InGaS3 [R3c], (11-20) surface plane, 6.4 Å thick layer; PBEsol; VBM depth below vacuum: 6.17 eV
GaAlP2 [P3m1], (11-20) surface, 5.7 Å film; r2SCAN; VBM depth below vacuum: 5.97 eV
1T-Sc2CCl2, freestanding sheet, 2-layer slab; LDA; VBM depth below vacuum: 6.02 eV
zinc-blende GaP [F-43m], (110) surface, 3.9 Å film; PBE; VBM depth below vacuum: 5.59 eV; vs expt.: ionisation energy 5.95 eV ((110) face)
ordered Sn0.25Si0.75 [P3m1], (11-20) surface plane, slab thickness 8.1 Å, H-passivated; LDA; VBM depth below vacuum: 4.84 eV
ordered W0.5Mo0.5Se2 [Pmmn], freestanding sheet, 1 ML; r²SCAN+rVV10; VBM depth below vacuum: 5.42 eV
Hf2N2O [C2/c], (001) surface plane, 4.8 Å thick layer; r2SCAN; VBM depth below vacuum: 2.64 eV
MoSTe, neutral Te vacancy in a sheet, with +1% equibiaxial in-plane strain applied to a 36-atom cell; PBEsol (remark: doubtful); VBM depth below vacuum: 4.46 eV
ordered Hf0.5Zr0.5Se2 [C2/m], freestanding sheet, 1 ML; r²SCAN+rVV10; VBM depth below vacuum: 5.84 eV
ordered Ga0.75Al0.25As0.75Sb0.25 [Cm], (010) surface plane, 10.2 Å thick layer; PBEsol; VBM depth below vacuum: 4.92 eV
ordered Sn0.5Ge0.5S [Pmc21], freestanding sheet, 2-layer slab; rev-vdW-DF2 (remark: doubtful); VBM depth below vacuum: 5.16 eV
BAs [P63/mmc], freestanding sheet, 3-layer slab; r2SCAN; VBM depth below vacuum: 5.18 eV
SnPtSe4 [C2/m], sheet, 2 layers; LDA; VBM depth below vacuum: 5.57 eV
SiSe2 [I-42d], (110) surface plane, 10.6 Å thick layer; LDA; VBM depth below vacuum: 6.35 eV
W2MoS5Se, neutral S-on-W antisite defect (next to 5 S and 1 Se) in a sheet, 27 atoms/cell; PBE (remark: doubtful); VBM depth below vacuum: 5.21 eV
BN [Fmm2], freestanding sheet, 2-layer slab; rev-vdW-DF2; VBM depth below vacuum: 5.92 eV
cristobalite SiO2 [P41212], (001) surface plane, 5.3 Å thick layer; r2SCAN; VBM depth below vacuum: 8.26 eV; vs expt.: SiO2 (amorphous): ionisation energy 9.4 eV
ordered Ga0.2Al0.8Sb [Imm2], (010) surface plane, 10.9 Å thick layer; AM05; VBM depth below vacuum: 4.58 eV
Pb2SSe [P3m1], (11-20) surface, 7.6 Å film; r2SCAN; VBM depth below vacuum: 4.73 eV
cotunnite-type PbF2, (010) surface plane, 3.9 Å thick layer; PBE; VBM depth below vacuum: 6.49 eV
Ge2SiC [P3m1], (11-20) surface, 3.5 Å film; PBEsol; VBM depth below vacuum: 4.83 eV
PbSnO2 [P4mm], sheet, 2 layers; r2SCAN (remark: doubtful); VBM depth below vacuum: 2.95 eV
ordered Sb2Se1.5Te1.5 [C2/m], freestanding sheet, 1 ML; rev-vdW-DF2; VBM depth below vacuum: 5.34 eV
2H delafossite CuAlO2, (11-20) surface plane, 7.1 Å thick layer; RPBE; VBM depth below vacuum: 4.41 eV
NaAuSe [P63/mmc], (11-20) surface plane, 6.6 Å thick layer; r²SCAN+D3(BJ); VBM depth below vacuum: 5.34 eV
MgPbO2 [P4/nmm], (100) surface plane, 9.6 Å thick layer; r2SCAN; VBM depth below vacuum: 5.14 eV
MgTiN2 [Pnma], (001) surface plane, 10.7 Å thick layer; PBE+rVV10L; VBM depth below vacuum: 4.11 eV
wurtzite AlSb [P63mc], (10-10) surface plane, 15.0 Å thick layer; LAK; VBM depth below vacuum: 4.97 eV; vs expt.: AlSb (F-43m): ionisation energy 5.2 eV
Y2O3 [Pbcn], (010) surface plane, 8.7 Å thick layer; rSCAN; VBM depth below vacuum: 5.62 eV
Ga2AlP2As [P3m1], (11-20) surface plane, 7.8 Å thick layer; r2SCAN; VBM depth below vacuum: 5.63 eV
ordered Mg0.5Zn0.5O [P-6m2], (11-20) surface plane, 3.5 Å thick layer; LDA; VBM depth below vacuum: 5.22 eV
HfTiO4 [P-421m], (100) surface, 9.4 Å film; PBEsol; VBM depth below vacuum: 7.59 eV